DFT results

Calculations on NbGeSb (space group I4/mmm) with r2SCAN yield a bulk modulus of 128 GPa. Calculations on Sb2Te3 (space group Pmma) with r2SCAN+rVV10 yield a bulk modulus of 31 GPa. Experiment gives Sb2Te3 (R-3m) a bulk modulus of 40 GPa (equation of state with B' = 4.0). With r2SCAN, we obtain for AgSbO3 (space group Pmma) a bulk modulus of 136 GPa. Calculations on Bi4Pt3Te2 (space group P31m) with r2SCAN+rVV10 yield a bulk modulus of 53 GPa.